crystal & space group & system & measured & method & remark & result \\
\hline
WIr3 & Pm-3m & - & WIr3 (P63/mmc): volume = 14.35 Å³/atom (diffraction) & HISS & - & volume per atom 14.1 Å³ per atom \\
B$_2$AsSb & R3m, no. 160 & - & - & GW (G0W0@HSE06) & - & calculated band-gap energy 1.37 eV \\
ScIrRhGa & F$\bar{4}$3m, no. 216 & lattice fixed to that of ScIrCoGa & - & PBEsol & without LO-TO splitting & highest Γ-point phonon frequency 304 cm⁻¹ \\
Ca2Pt5AuAl4 & Cmmm & +0.75% uniaxial strain along [001] & - & PBEsol & - & longest Au bond length in the first coordination shell 2.784 Å; ⟨ε$_⊥$⟩ -0.231 % \\